{"compound": "Mg4Pt3", "space_group": "R-3m", "system": "(0001) surface, 14.1 Å film", "method": "PBEsol", "work function Φ [eV]": 3.33}
{"compound": "CsGaH4", "space_group": "Pnma", "system": "(100) surface, 4.9 Å film", "method": "HISS+SOC", "remark": "doubtful: the cells may differ in a second way, such as a distortion that only some of them made, so their differences needn't come from the stated change", "calculated E_gap [eV]": 6.44}
{"compound": "BIr", "space_group": "P-6m2", "method": "r²SCAN+SOC", "calculated E_gap [eV]": 0.00}
{"compound": "AgS4ScSn", "space_group": "Imma", "system": "Al substitutional on Sn, 1 in 4", "method": "PBEsol", "calculated gap between the highest occupied and lowest unoccupied levels [eV]": 0.000}
{"compound": "CsCuSe3Zr", "space_group": "Cmcm", "system": "Sb substitutional on Se (6-fold site), 1 in 18", "method": "HSE06", "remark": "doubtful: it includes the strain energy of another functional's geometry", "substitution energy [eV]": 2.90}
{"compound": "W2MoReS8", "space_group": "Imm2", "system": "neutral Mo-on-W antisite, 24-atom cell, from the pure elements", "method": "MS1", "remark": "doubtful: it includes the strain energy of another functional's geometry", "formation energy [eV]": -0.26}
{"compound": "AlHf5Pb2", "system": "thin (101)-oriented layer, about 7 Å thick, with Bi for the outermost Pb", "method": "r²SCAN", "work function Φ [eV]": 3.63}
{"compound": "C2N2TaTi3", "space_group": "R-3m", "method": "SCAN+rVV10", "average DOS within approximately ±0.2 eV of the Fermi level [states/eV per atom]": 0.350}
{"compound": "Nb4CoIr3Pb4", "space_group": "P-43m", "method": "HISS", "calculated E_gap [eV]": 1.58}
{"compound": "Mg2O4Si", "space_group": "Cmc2_1", "system": "Cr substitutional on Si, 1 in 6", "method": "r²SCAN+rVV10", "total spin moment per cell [Bohr magnetons]": 2, "maximum local spin moment [Bohr magnetons]": 1.775}
{"compound": "Pt3S2Se2Te2", "space_group": "C2/m", "system": "neutral Se-on-Te antisite, 27-atom cell", "method": "HSE06+D3(BJ)", "average DOS within approximately ±0.4 eV of the Fermi level [states/eV per atom]": 0.142}
{"compound": "Al2CoCu3Hf2", "space_group": "P3m1", "system": "neutral Al self-interstitial, 32-atom cell", "method": "r²SCAN", "maximum host-atom displacement Δr_max [Å]": 1.758}
{"compound": "Cu5Pd6Ta (010) surface", "space_group": "Cmmm", "system": "11.8 Å film", "method": "r²SCAN", "surface formation energy [J/m²]": 1.60}
{"compound": "X1-Lu2O5Si", "system": "Co substitutional on Si, 1 in 4", "lab value": "undoped Lu2O5Si (C2/c): optical gap = 6.6 eV (8 K)", "method": "N12-SX", "calculated largest spacing between adjacent energy levels near the Fermi level [eV]": 2.492, "calculated gap between the highest occupied and lowest unoccupied levels [eV]": 1.898, "total spin moment per cell [Bohr magnetons]": 5, "maximum local spin moment [Bohr magnetons]": 3.117}
{"compound": "AgAu2SrZn2 (11-20) surface", "space_group": "P-3m1", "system": "6.7 Å film", "method": "PBEsol", "remark": "doubtful", "average DOS within approximately ±0.2 eV of the Fermi level [states/eV per atom]": 0.290}
{"compound": "Li2MnO6Te", "space_group": "R3", "system": "Se substitutional on Te, 1 in 4", "method": "PBEsol+DMFT", "maximum long-time d-shell magnetic moment in the paramagnetic phase [Bohr magnetons]": 2.953, "largest instantaneous d-electron local moment [Bohr magnetons]": 3.153}
{"compound": "GaO2Pd", "space_group": "R-3m", "method": "PBEsol", "remark": "without LO-TO splitting", "highest optical phonon frequency at Γ [cm⁻¹]": 708}
{"compound": "SSe3Y4", "space_group": "Pm-3m", "system": "neutral S-on-Se antisite, 32-atom cell", "method": "SCAN", "average DOS within approximately ±0.4 eV of the Fermi level [states/eV per atom]": 0.483}
{"compound": "Cl6MgV2", "space_group": "C2/m", "system": "two-dimensional structure, 2 layers", "method": "rVV10", "remark": "not the ground state", "energy of cleavage [J/m²]": 0.28}
{"compound": "TiO2", "space_group": "I4/m", "system": "F substituting for O (2-fold site), 1 in 24", "lab value": "undoped TiO2 (I41/amd): optical gap = 3.2 eV (the edge, not the first allowed direct transition, at room temperature, by optical absorption)", "method": "r²SCAN", "calculated largest spacing between adjacent energy levels near the Fermi level [eV]": 2.101, "calculated gap between the highest occupied and lowest unoccupied levels [eV]": 0.000}
{"compound": "Al4CoCu2", "space_group": "R-3m", "method": "r²SCAN+rVV10", "remark": "doubtful: it includes the strain energy of another functional's geometry", "ΔE_f [eV atom⁻¹]": -0.12}
{"compound": "Ge2PdSrZn (100) surface", "space_group": "I-4m2", "system": "8.5 Å film", "method": "HSE06", "remark": "doubtful", "average DOS within approximately ±0.2 eV of the Fermi level [states/eV per atom]": 0.324}
{"compound": "BaFeP", "space_group": "P4/nmm", "system": "neutral Fe vacancy, 24-atom cell", "method": "HSE06", "average DOS within approximately ±0.4 eV of the Fermi level [states/eV per atom]": 0.476}
{"compound": "In3Ir2Mg3Rh", "space_group": "P-62m", "system": "neutral In-on-Ir antisite, 27-atom cell", "method": "BLYP", "average DOS within approximately ±0.4 eV of the Fermi level [states/eV per atom]": 0.459}
{"compound": "F4K2Pd", "space_group": "P4/mmm", "system": "Cl substitutional on F, 1 in 16", "method": "PBEsol", "remark": "doubtful", "calculated largest spacing between adjacent energy levels near the Fermi level [eV]": 1.770}
{"compound": "Ge6Hf2Ta", "space_group": "C222", "system": "neutral Hf vacancy, 36-atom cell", "method": "r²SCAN", "mean radial displacement of the defect's first coordination shell (positive outward) [Å]": -0.053, "maximum host-atom displacement Δr_max [Å]": 0.155}
{"compound": "As4Ga2In3P", "space_group": "Cm", "method": "PBEsol", "remark": "without LO-TO splitting", "highest optical phonon frequency at Γ [cm⁻¹]": 336}
{"compound": "BPt2", "space_group": "P6_3/mmc", "system": "Fe substitutional on Pt, 1 in 16", "method": "HSE06", "remark": "doubtful: it includes the strain energy of another functional's geometry", "substitution energy [eV]": -0.01}
{"compound": "Ni4Ru (010) surface", "space_group": "Immm", "system": "3.5 Å film", "method": "PBEsol", "surface formation energy [J/m²]": 2.71}
{"compound": "Cr2MnO8Te", "space_group": "Cmmm", "method": "MS0", "remark": "not the ground state", "net magnetization [μB/atom]": 0.75}
{"compound": "F6In2Ti", "space_group": "C2/m", "system": "S substitutional on F (site 1 of 2), 1 in 18", "method": "PBEsol", "maximum local spin moment [Bohr magnetons]": 0.134}
{"compound": "Cd3Mg3STe5", "space_group": "P3m1", "method": "LDA", "calculated largest spacing between adjacent energy levels near the Fermi level [eV]": 0.459, "calculated gap between the highest occupied and lowest unoccupied levels [eV]": 0.459}